r2SCAN run on β-Ga2Se3 in Cc, monoclinic finished: refractive index for light polarized along the b axis = 2.605, RI for light linearly polarised in the direction θ = 66° (from z), φ = 0° (from x) = 2.611, RI for light linearly polarised in the direction θ = 24° (from z), φ = 180° (from x) = 2.686 [observed: Ga2Se3 (F-43m): refractive index 2.7 (Wemple-DiDomenico fit to the index from reflectance below the gap)]
r2SCAN run on WRh3 intermetallic in P6_3/mmc, hexagonal finished: critical temperature for superconductivity with Coulomb parameter μ* = 0.10 = 1.1 K, critical temperature for superconductivity with Coulomb parameter μ* = 0.16 = 0.16 K
HSE06 with spin–orbit coupling run on Ca4AsPO in I4mm, holes finished: Seebeck coefficient at 900 K and a carrier concentration of 1e+18 cm⁻³ = 680 μV K⁻¹, Seebeck coefficient at 900 K and a carrier concentration of 1e+19 cm⁻³ = 483 μV K⁻¹, Seebeck coefficient at 900 K and a carrier concentration of 1e+20 cm⁻³ = 291 μV K⁻¹, Seebeck coefficient at 900 K and a carrier concentration of 1e+21 cm⁻³ = 131 μV K⁻¹
r²SCAN+rVV10 run on olivine-type SnMg2Se4 finished: E_form = -1.02 eV per atom
r²SCAN with spin–orbit coupling run on scandium gallium aluminum oxide (ScGaAl2O6) in C2/c, monoclinic, holes finished: Seebeck coefficient at 600 K and a carrier concentration of 1e+18 cm⁻³ = 767 μV K⁻¹, Seebeck coefficient at 600 K and a carrier concentration of 1e+19 cm⁻³ = 568 μV K⁻¹, Seebeck coefficient at 600 K and a carrier concentration of 1e+20 cm⁻³ = 371 μV K⁻¹, Seebeck coefficient at 600 K and a carrier concentration of 1e+21 cm⁻³ = 180 μV K⁻¹
HSE06 with spin–orbit coupling run on Sr2ZnO3 in Pnma, electrons finished: peak relaxation-time-normalized power factor at 300 K = 2.4 ×10¹⁰ W/(m K² s), peak relaxation-time-normalized power factor at 600 K = 6.8 ×10¹⁰ W/(m K² s), peak relaxation-time-normalized power factor at 900 K = 12 ×10¹⁰ W/(m K² s)
r²SCAN+rVV10 run on SbTeSe in C2/m, monoclinic, at T = 300 K finished: median phonon group velocity (heat-carrying modes, κ_max direction) = 1.4 km/s, κ-weighted median phonon lifetime for transport along the most conductive direction = 7.8 ps
r²SCAN+rVV10 run on Sn2AgTeS3 in R-3m, rhombohedral (remark: has imaginary modes; without LO-TO splitting) finished: highest phonon wavenumber at q = 0 (without LO–TO splitting) = 318 1/cm